compound, space group, case, functional, remark, result, lab value
Ca2Mg4AsBi3, Cm, -, MACE-MPA-0 (machine-learned potential), without LO-TO splitting, top zone-centre optical mode 256 cm⁻¹, -
LaCrGe3, P63/mmc, spins alternating (0001) planes, LDA, -, D(E) averaged from about 0.4 eV below to about 0.4 eV above EF 0.599 states/eV per atom; maximum local spin moment 1.361 Bohr magnetons, "LaCrGe3 (hexagonal BaNiO3-type, P63/mmc): ordered moment = 1.22 μB (for Cr, neutron diffraction)"
wurtzite ZnSe, P63mc, +2.4% biaxial strain in the (10-10) plane, PBEsol+D3, -, cell volume per atom 23 Å^3/atom, unstrained ZnSe (P63mc): volume = 22.39 Å³/atom (diffraction)
CdSiCS, P3m1, -, RPBE, -, cell volume per atom 16 Å^3/atom, -
orthorhombic nickel monogermanide, -, -, vdW-DF, -, D(E) averaged from about 0.2 eV below to about 0.2 eV above EF 0.328 states/eV per atom, -
L12 NbZn3, Pm-3m, -, r²SCAN, -, incompressibility 137 GPa, -
chromium(VI) oxide, Ama2, "+1.6% equibiaxial strain in (010), other strain components zero", PBE+D3(BJ), doubtful, electron effective mass 8.82 m₀, -
Cd5S3Se2, R3m, -, PET-MAD-S 1.6 (machine-learned potential), -, E_form -0.8 eV per atom, -
KLaTi2O6, Pmm2, -, PBEsol, -, computed Eg 1.8 eV, -
Ti3MoSi4, Pmmm, biaxially strained by -2.25% in the (010) plane, PET-OMat-S (machine-learned potential), without LO-TO splitting, top zone-centre optical mode 444 cm⁻¹, -
Sr2PbTiO6, P4/mmm, -, MACE-MPA-0 (machine-learned potential), -, cell volume per atom 14 Å^3/atom, -
wurtzite aluminium nitride, P6_3mc, biaxially strained by -1.6% in the (10-10) plane, HSE06, -, computed minimum vertical band gap 5.675 eV, "unstrained AlN (P63mc): band gap = 6.02 eV (298 K, direct)"
Li2Y, Fd-3m, -, MACE-MPA-0 (machine-learned potential), -, Voigt–Reuss–Hill shear modulus 6.88 GPa; isotropic Young's modulus in the Voigt–Reuss–Hill (VRH) scheme 17.93 GPa; second-order elastic constant C11 21.71 GPa; second-order elastic constant C12 11.89 GPa; second-order elastic constant C44 8.63 GPa; Poisson's ratio νH in the Hill approximation 0.303, -
elemental silver, Fm-3m, -, PBE, doubtful: it includes the strain energy of another functional's geometry, E − E_hcp -0.91 meV atom⁻¹, -
SnZr2WSe8, P3m1, -, GFN1-xTB (tight binding), doubtful: it relaxed to a cell whose proportions differ from the given one's by over 8%, D(E) averaged from about 0.4 eV below to about 0.4 eV above EF 0.476 states/eV per atom, -
proustite (silver orthothioarsenite), -, "-3.6% equibiaxial strain in (0001), other strain components zero", PBE, -, direction-averaged hole mass mh (harmonic mean) 0.539 m₀; E_strained − E_unstrained 13.00 meV atom⁻¹; mean in-plane normal stress in the tension-positive convention -2.592 GPa, -
Ti3V2N5, Immm, -, PET-MAD-S 1.6 (machine-learned potential), -, cell volume per atom 9 Å^3/atom, -
CaTiB4C4, P4/m, -1% biaxial strain in the (001) plane, PBEsol, -, cell volume per atom 9 Å^3/atom, -
TaTiSi, F-43m, -, MACE-MPA-0 (machine-learned potential), without LO-TO splitting, top zone-centre optical mode 310 cm⁻¹, -
Pt2GeSi, Pmma, "+3% equibiaxial strain in (001), other strain components zero", PET-OMat-S (machine-learned potential), -, E_strained − E_unstrained 24.87 meV atom⁻¹; mean in-plane normal stress in the tension-positive convention 7.832 GPa, -
wurtzite boron nitride, -, -, GW (G0W0@LDA), -, computed minimum vertical band gap 10.25 eV, "BN (hexagonal (layered), P63/mmc): smallest direct gap = 6.42 eV (film, 300 K, photocurrent excitation spectroscopy)"
L12 Fe3Ga, -, -, PBE, -, D(E) averaged from about 0.2 eV below to about 0.2 eV above EF 0.416 states/eV per atom; mean magnitude of the group velocity on the Fermi surface 2.908 10⁵ m/s; maximum local spin moment 2.414 Bohr magnetons, "Fe3Ga (Fm-3m): ordered moment = 1.5 μB (for Fe, 298 K, site A)"
Ga4Al4N7P, Cm, "+2.4% biaxial strain in the (010) plane, other dimensions held", PBEsol, -, average distance from each atom to its closest neighbor 1.957 Å; shortest center-to-vertex distance in the Ga coordination polyhedron 1.973 Å; longest Ga bond length in the first coordination shell 2.218 Å, -
IrCoAl4, Cmmm, -, MACE-MPA-0 (machine-learned potential), -, min. optical phonon freq. at Γ (imag. as negative) 95.15 cm⁻¹, -